First-principles data

Q: What does r2SCAN meta-GGA give for Ti3Mn2Al3 in Immm?
A: The volume is 15.3 Å³/atom.

Q: What does r2SCAN meta-GGA give for Sr5Au6 in Cmmm?
A: The volume is 28.6 Å³/atom.

Q: What does r2SCAN meta-GGA give for PbBi2NpO8 in Cmmm?
A: The volume is 16.1 Å³/atom.

Q: What does r2SCAN meta-GGA give for LaMg4Cu2 in P42/mnm?
A: The volume is 21.1 Å³/atom.

Experimentally, CuScS2 (P3m1) has a volume of 18.40 Å³/atom (diffraction).
Q: What does r2SCAN meta-GGA give for CuScS2 in C2/m?
A: The volume is 18.9 Å³/atom.

Q: What does r2SCAN meta-GGA give for La4Pd12Sn in Im-3m?
A: The volume is 19.4 Å³/atom.

Task: estimate the r2SCAN meta-GGA result for V3AuN in Cmmm.
Answer: volume 12.7 Å³/atom

Q: What does r2SCAN meta-GGA give for Mn3Pd4Zn in I4/mmm?
A: The volume is 14.6 Å³/atom.

Measurements on C22H17N (C2) find a volume of 9.67 Å³/atom (133 K, diffraction).
Q: What does r2SCAN+rVV10 give for C22H17N in C2?
A: The volume is 9.3 Å³/atom.

Q: What does r2SCAN+rVV10 give for MnCrS4 in C2/m?
A: The volume is 17.5 Å³/atom.

Task: estimate the r2SCAN meta-GGA result for Ti4Fe2In5 in P2/m.
Answer: volume 18.3 Å³/atom

Task: estimate the r2SCAN meta-GGA result for YCoB2 in Pnma.
Answer: volume 11.5 Å³/atom

Q: What does r2SCAN+U give for PbCuCoF6 in C2/c?
A: The volume is 14.5 Å³/atom.

Q: What does r2SCAN meta-GGA give for YCoGe in P4/nmm?
A: The volume is 18.6 Å³/atom.

Task: estimate the r2SCAN meta-GGA result for NaLiZn2F8 in C2/m.
Answer: volume 11.7 Å³/atom

Task: estimate the r2SCAN+rVV10 result for (NH4)2(N2H6)(SO4)2 in P-1.
Answer: volume 7.9 Å³/atom

Experimentally, PrZn2Al2 (I4/mmm) has a volume of 19.64 Å³/atom (diffraction).
Q: What does r2SCAN meta-GGA give for PrZn2Al2 in I4/mmm?
A: The volume is 19.2 Å³/atom.

Q: What does r2SCAN meta-GGA give for CuZnP in C2?
A: The volume is 15.5 Å³/atom.

Q: What does r2SCAN meta-GGA give for Sc3Co4P4 in Immm?
A: The volume is 13.1 Å³/atom.

Task: estimate the r2SCAN meta-GGA result for Ca2Ag6Ga3 in P-62m.
Answer: volume 20.6 Å³/atom

Q: What does r2SCAN+U give for YAg3Co4O12 in Im-3?
A: The volume is 9.6 Å³/atom.

Q: What does r2SCAN meta-GGA give for LaPt2In2 in I4/mmm?
A: The volume is 22.6 Å³/atom.

Q: What does r2SCAN+rVV10 give for NiBr2F8 in P-1?
A: The volume is 15.2 Å³/atom.

Q: What does r2SCAN meta-GGA give for YAl5 in P6322?
A: The volume is 18.4 Å³/atom.